MACE-MPA-0+D3(BJ) (machine-learned potential) gives HfGeSi<sub>2</sub>O<sub>8</sub> (space group I-4m2) (-0.8% (001) biaxial strain) a V/N of 10.0 Å^3/atom.
DFT (LDA) gives MgHg<sub>2</sub>N<sub>2</sub> (space group I4/mcm) (remark: doubtful: it includes the strain energy of another functional's geometry) an energy difference ΔE with respect to the P-3m1 phase of 617.3 meV/atom.
DFT (LDA) gives SnBrI (space group P3m1) a K<sub>0</sub> of 20 GPa.
DFT-PBEsol gives Zr<sub>4</sub>WC<sub>5</sub> (space group R-3m) (ε_[0001] = -1.2%, uniaxial) an average Poisson strain of 0.310 %.
MACE-MPA-0+D3(BJ) (machine-learned potential) gives Pb3Si3N8 (space group Pm) a V/N of 13.7 Å^3/atom.
DFT (LDA) predicts that Ti<sub>3</sub>TaO<sub>8</sub> (space group P2/m) (remark: doubtful) has a DOS within ~0.4 eV of E<sub>F</sub> of 0.374 states/eV per atom and a spin polarization near the Fermi level of 20.33 %.
SCAN predicts that Mg<sub>4</sub>Zn<sub>3</sub>O<sub>7</sub> (space group R3m) has a calculated bandgap of 2.96 eV.
DFT (LDA) gives CdHg<sub>3</sub>SeTe<sub>3</sub> (space group P4/mmm) (remark: doubtful: it includes the strain energy of another functional's geometry) an E<sub>form</sub> of -0.12 eV atom⁻¹.
DFT-PBE gives BaMnPbBi (space group Imm2) (ε_[001] = +3.6%, uniaxial) a longest Ba bond length in the first coordination shell of 4.177 angstrom and an average Poisson strain of -1.179 %.
DFT (LDA) gives a sheet of Bi2AsSb3Se4Te5 (remark: doubtful) an IP of 5.15 eV.
DFT-PBE gives Sr<sub>2</sub>BN<sub>2</sub>Br (space group R-3m) (-3% (0001) biaxial strain) a CBM effective mass of 0.37 m_e.
PET-OMat-S (machine-learned potential) gives Mn<sub>2</sub>NiAuSb<sub>2</sub> (space group R3m) (under 2 GPa pressure) a V/N of 19.3 Å^3/atom.
MACE-MPA-0+D3(BJ) (machine-learned potential) gives CuPO2H2 (space group C2/m) a V/N of 11.7 Å^3/atom.
DFT-PBEsol gives Mg<sub>2</sub>CdZn<sub>3</sub>O<sub>6</sub> (space group P3m1) a hole conductivity effective mass (directional harmonic mean) of 0.685 m_e.
HSE06@PBE predicts that Li2SbOF5 (space group P31) (+1.6% biaxial strain in the (0001) plane) has a calculated bandgap of 4.51 eV.
DFT-PBEsol gives TiSiO<sub>4</sub> (titanium orthosilicate) (space group P2) a K<sub>0</sub> of 14 GPa.
DFT-PBEsol gives MgZn<sub>4</sub>O<sub>5</sub> (space group P3m1) (+1% (0001) biaxial strain) a perpendicular strain ε<sub>⊥</sub> along the (0001) normal of -1.075 %.
PET-OMat-S (machine-learned potential) gives T-La2CuO4 (space group I4/mmm) a V/N of 13.7 Å^3/atom. Measurements on La2CuO4 (Cmce) find a volume of 13.63 Å³/atom (diffraction).
GW (G₀W₀@LDA) gives antifluorite potassium selenide a calculated bandgap of 3.57 eV.
DFT (LDA) predicts that Ta<sub>6</sub>CN<sub>2</sub> (space group C2/m) has a DOS within ~0.2 eV of E<sub>F</sub> of 0.404 states/eV per atom.
PET-OMAD-S (machine-learned potential) gives V<sub>2</sub>O<sub>3</sub> (vanadium(III) oxide) (space group R-3m) (under 2 GPa pressure) a V/N of 17.2 Å^3/atom. In the lab, V2O3 (R-3c) at ambient pressure shows a volume of 9.91 Å³/atom (diffraction).
DFT-r2SCAN predicts that ZnAl2SnN4 (space group Pm) has a CBM effective mass of 0.20 m_e.
rev-vdW-DF2 gives GeSiN<sub>2</sub>O (space group Cc) a CBM effective mass of 0.42 m_e.
DFT-PBEsol predicts that NaLiCu<sub>2</sub>S<sub>2</sub> (space group Immm) has a CBM effective mass of 0.41 m_e.
MS2 gives B<sub>5</sub>P<sub>3</sub>As<sub>2</sub> (space group R3m) (ε_[0001] = -3%, uniaxial) a calculated min. direct gap of 3.009 eV.
MACE-MPA-0 (machine-learned potential) gives LuPdZnAl (space group F-43m) a polycrystalline P-wave velocity of 3.713 km/s, a polycrystalline transverse sound velocity of 1.249 km/s and a Debye temperature (elastic) of 162.7 K.
SevenNet-l3i5 (machine-learned potential) gives Ca<sub>2</sub>In<sub>2</sub>O<sub>5</sub> (space group Pmm2) (remark: without LO-TO splitting) a highest optical phonon frequency at Γ of 676 cm-1.
DFT (LDA) gives IrAl<sub>2</sub> (space group Fm-3m) a DOS within ~0.2 eV of E<sub>F</sub> of 0.414 states/eV per atom and a Fermi-surface average of v<sub>F</sub> of 8.513 10⁵ m/s.
PET-OMat-S (machine-learned potential) predicts that WMoAl<sub>10</sub> (space group P312) has a V/N of 15.4 Å^3/atom.
DFT-PBEsol gives LiGaAs<sub>2</sub>O<sub>7</sub> (space group C2) a calculated bandgap of 2.50 eV.
DFT-PBEsol predicts that a free-standing 2D crystal of Ge<sub>2</sub>SSe (+1.2% in-plane biaxial strain) has an energy relative to the unstrained structure of 2.019 meV/atom and an average in-plane stress (tensile positive) of 0.760 N/m.
r2SCAN+SOC predicts that Al<sub>4</sub>PN<sub>3</sub> (space group P-43m) has an isotropic shear modulus μ (Hill approximation) of 96.35 GPa, a Young's modulus (Voigt–Reuss–Hill average) of 241.3 GPa, an elastic constant C<sub>11</sub> of 243.4 GPa, an elastic constant C<sub>12</sub> of 121.8 GPa, an elastic constant C<sub>44</sub> of 131.2 GPa and a Poisson's ratio (Hill) of 0.252.